DFT results

DFT-r2SCAN predicts that As substituting for S in CsLi3S2 (P-3m1) (1 in 12) has a substitution energy of 3.27 eV.
WC predicts that a (010)-oriented monoclinic ZrHfSi₂ surface (P2₁/m, no. 11) (5.7-Å-thick slab) (remark: doubtful) has an electronic DOS in a window of about ±0.2 eV centered on the Fermi energy of 0.373 states/eV per atom.
rev-vdW-DF2 gives a sheet of monoclinic SnGeSe₂ (P2₁/m, no. 11) (2 monolayers) an ionization potential (IP) of 4.87 eV.
DFT-PBE predicts that a neutral Se vacancy (next to 2 Bi and 4 Sb) in a sheet of BiSb3Se3Te3 (20-atom cell) (remark: doubtful) has an ionization potential (IP) of 4.47 eV.
DFT (LDA) gives a (100)-oriented orthorhombic MoNb₂N₃ surface (Cmcm, no. 63) (8.8-Å-thick slab) a WF of 4.17 eV.
DFT-PBEsol predicts that monoclinic GeSn₂Si₃N₈ (Pm, no. 6) has a calculated density of 4.762 g/cm³, a mean distance to the closest neighbouring atom of 1.790 Å, a cell parameter a of 8.033 Å, a b-axis lattice constant of 3.087 Å, a c-axis length of 8.105 Å and a β (conventional cell) of 118.5 °.
DFT-r2SCAN gives 1T-TaSe2 (P-3m1) (under -3% of biaxial strain in the (0001) plane) an electronic DOS in a window of about ±0.4 eV centered on the Fermi energy of 0.416 states/eV per atom.
MACE-MPA-0 (machine-learned potential) gives monoclinic VHf₂Se₆ (C2/m, no. 12) (remark: doubtful: it includes the strain energy of another functional's geometry) a formation energy from the elements of -1.08 eV atom⁻¹.
GFN1-xTB (tight binding) gives orthorhombic GaAlIn₄P₄As₂ (C222, no. 21) a Voigt–Reuss–Hill shear modulus of 22.69 GPa, an aggregate Young's modulus Y (VRH) of 61.06 GPa, a highest phonon frequency at q = 0 for the cell used in the calculation of 365.4 cm^-1 and a formation energy referenced to the I4̄m2 phases of In₂GaP₂As and In₂AlP₂As of -8.093 meV per atom.
PBE+D3(BJ) gives a sheet of rhombohedral CdI₂ (R3̄m, no. 166) (2 monolayers) a mean distance to the closest neighbouring atom of 3.003 Å, an out-of-plane distance between the outermost atoms of 10.34 Å and a mean spacing of neighbouring layers of 6.864 Å.
PBEsol0 gives a neutral Sc vacancy defect in rhombohedral ScFeO₃ (R32, no. 155) (40-site supercell) a calculated largest spacing between adjacent energy levels near the Fermi level of 2.778 eV, a calculated HOMO-LUMO gap of 2.778 eV, a total spin moment ms of the cell of 3 μB and a largest local spin magnetic moment μ_spin of 3.974 μB.
DFT-PBE gives rhombohedral AlGaAsSb (R3m, no. 160) (+0.8% biaxial strain in the (0001) plane, indexed on the ordered cell) a cell parameter a of 4.255 Å and a c-axis length of 20.64 Å.
DFT-PBE predicts that a (111)-oriented vacancy-ordered double perovskite SnCs₂I₆ surface (13.9-Å-thick slab) has an ionization potential (IP) of 5.72 eV. Measurements on SnCs2I6 (Fm-3m) find an ionisation energy of 5.94 eV (powder, 300 K, UPS).
DFT-HSE06 gives the (11-20) surface of GeSi3 (P3m1) (5.8 Å film, hydrogen-capped) an ionization potential (IP) of 5.60 eV.
AM05 predicts that a neutral N vacancy defect (site 2 of 2) in tetragonal Hf₄N₃ (I4/mmm, no. 139) (35-atom supercell, Hf-rich conditions) (remark: doubtful: it includes the strain energy of another functional's geometry) has an E_form of 0.25 eV.
DFT (LDA) gives a (001)-oriented orthorhombic Cu₄Pt surface (Immm, no. 71) (13.2-Å-thick slab) (remark: doubtful: it includes the strain energy of another functional's geometry) an E_surf of 2.53 J/m².
DFT-PBE predicts that neutral antisite Sn on the Si sublattice (next to 2 Ge, 1 Si and 1 Sn) in monoclinic SnGeSi (Pm, no. 6) (24-site supercell) has a mean outward NN displacement Δr around the defect of 0.172 Å and a maximum atomic displacement in the host lattice of 0.200 Å.
DFT-PBE gives orthorhombic NiPdGe₂ (Pmm2, no. 25) a cell parameter a of 3.391 Å, a b-axis lattice constant of 3.459 Å, a c-axis length of 5.068 Å, a calculated density of 8.671 g/cm³, a mean distance to the closest neighbouring atom of 2.475 Å and a min. internuclear distance of 2.460 Å.
DFT-r2SCAN gives scheelite WSrO₄ a cell parameter a of 5.445 Å, a c-axis length of 11.94 Å, a calculated density of 6.292 g/cm³, a mean distance to the closest neighbouring atom of 1.926 Å and a min. internuclear distance of 1.796 Å. Experiment gives WSrO4 (I41/a) a = 5.417, c = 11.951 Å (powder, diffraction) and a density of 6.372 g/cm³ (tetragonal, X-ray).
DFT (LDA) predicts that a (112̄0)-oriented rhombohedral AlGaPSb surface (R3m, no. 160) (8.3-Å-thick slab) has an ionization potential (IP) of 5.09 eV.
DFT-PBEsol predicts that C substituting for N (site 1 of 3) in hexagonal MoW₄N₅ (P6̄m2, no. 187) (1 of 20 replaced) has an electronic DOS in a window of about ±0.4 eV centered on the Fermi energy of 0.511 states/eV per atom.
DFT-PBEsol predicts that trigonal Al₂InP₂As (P3m1, no. 156) has a bulk elastic modulus of 75 GPa.
rev-vdW-DF2 predicts that Bi substituting for Sn (next to 6 S) in trigonal SnSSe (P3m1, no. 156) (1 of 8 replaced) (remark: doubtful) has a total spin moment ms of the cell of 0.253 μB and a largest local spin magnetic moment μ_spin of 0.017 μB.
PET-OMAD-S+D3(BJ) (machine-learned potential) predicts that monoclinic BiSb₅Se₃Te₆ (Cm, no. 8) has an atomic volume of 28.3 Å³/atom.